First-principles data

PBE gives MnNiCo2 (space group I4/mmm, #139) (at the lattice parameters of Co2NiAl) a net magnetic moment μ of 1.8 μB/atom.

PBE+U predicts that MnY2SbO7 (space group Imma, #74) has a net magnetic moment μ of 0.4 μB/atom.

PBEsol predicts that NiPt5Ge3Si (space group Amm2, #38) ([100] axis strained uniaxially by -2%) has a volume per atom of 15 Å³ per atom.

Measurements on SnO2 (P42/mnm) find a band gap of 3.6 eV (n-type). PBE predicts that cassiterite (SnO2) has a calculated energy band gap of 0.8 eV.

PBEsol gives AlInP2 (space group R3m, #160) (at the lattice parameters of GaAlP2) a mean NN distance of 2.319 Å and a mean distance d_avg of the 4 nearest atoms from the In site of 2.423 Å.

PBE predicts that LiSbSe2 (space group Cm) has a unit-cell parameter a of 5.771 Å, a cell parameter along the b axis of 5.724 Å, a cell length c of 5.918 Å, a density ρ of 4.873 g/cc, a mean NN distance of 2.649 Å and a conventional-cell β of 92.08 deg.

PBE gives CdZn3O4 (space group Amm2) a volume per atom of 13 Å³ per atom.

When HgSe (F-43m) is measured, the electron mass is 0.03 m_e (density-of-states). GLLB-SC gives HgSe (space group P3221, #154) a CBM effective mass of 0.60 m₀.

PET-MAD-S 1.6 (machine-learned potential) predicts that NbTa2N3 (space group P-62m, #189) (under 4 GPa pressure) has a volume per atom of 11 Å³ per atom.

r2SCAN gives MoVTaC2 (space group R3m, #160) a density of states within about 0.2 eV of the Fermi energy of 0.625 states/eV per atom.

PBE+D3(BJ) gives Al2SeS (space group R3m) (at 4.5 GPa) a relative volume change of -9.592 %.

PBE predicts that TaTiC2 (space group P4/mmm, #123) has a C13 of 110.3 GPa, a C33 of 666.8 GPa and a C44 of 191.3 GPa.

In experiments on FeTaSb (F-43m), the band gap is 0.53 eV (room-temperature FTIR reflectance). PBE predicts that half-Heusler FeTaSb has a calculated energy band gap of 0.9 eV.

rev-vdW-DF2 predicts that Bi2PdS6 (space group C2/m, #12) has a density ρ of 5.627 g/cc, a mean NN distance of 2.371 Å, a unit-cell parameter a of 9.327 Å, a cell parameter along the b axis of 4.556 Å, a cell length c of 10.13 Å and a conventional-cell β of 100.7 deg.

LDA predicts that Pt2AuAg (space group P2/m) (remark: doubtful) has a ⟨vF⟩ of 6.453 10⁵ m/s.

PBE predicts that Zn3SSeTe (space group P3m1, #156) ((0001) biaxial strain, ε = -0.75%) (remark: doubtful: the gap is so narrow that the bands may be inverted) has a CBM effective mass of 0.09 m₀.

rVV10 gives Sb2Se2Te (space group R-3m) a Voigt–Reuss–Hill shear modulus of 22.18 GPa, a Young's modulus (Voigt–Reuss–Hill average) of 55.73 GPa, a C11 of 78.58 GPa, a C12 of 24.49 GPa, a C13 of 25.32 GPa and a C33 of 46.12 GPa.

In experiments on BiPO4 (P21/m), the density is 6.323 g/cm³. PBEsol predicts that BiPO4 (space group Cmcm, #63) has a unit-cell parameter a of 6.995 Å, a cell parameter along the b axis of 6.349 Å, a cell length c of 7.187 Å, a density ρ of 6.325 g/cc, a mean NN distance of 1.690 Å and a smallest first-neighbour distance of phosphorus of 1.543 Å.

LDA predicts that Al2In (space group I4/mmm, #139) has a density of states within about 0.2 eV of the Fermi energy of 0.434 states/eV per atom.

PBE predicts that CuO (space group P42/mmc, #131) (under 6 GPa pressure) has a density of states within about 0.2 eV of the Fermi energy of 0.568 states/eV per atom and a ⟨vF⟩ of 2.906 10⁵ m/s.

WC gives Sc2YLaO6 (space group P4/mmm, #123) (at the lattice parameters of LaYAl2O6) a calculated min. direct gap of 2.302 eV.

PBE gives MoWGe2Si2 (space group Amm2, #38) (+3% (001) biaxial strain, out-of-plane dimension fixed) (remark: doubtful) a density of states within about 0.2 eV of the Fermi energy of 0.161 states/eV per atom.

r2SCAN predicts that ZrMo2HfSi4 (space group Pmm2) (at 4 GPa) has a unit-cell parameter a of 3.223 Å, a cell parameter along the b axis of 7.940 Å, a cell length c of 4.958 Å, a density ρ of 7.510 g/cc, a mean NN distance of 2.583 Å and a mean distance d_avg of the 12 nearest atoms from the Mo site of 2.839 Å.

PET-OMAD-S (machine-learned potential) gives a 2D sheet of NbSSe (remark: without LO-TO splitting) a maximum zone-center phonon frequency (no LO-TO splitting) of 357 1/cm.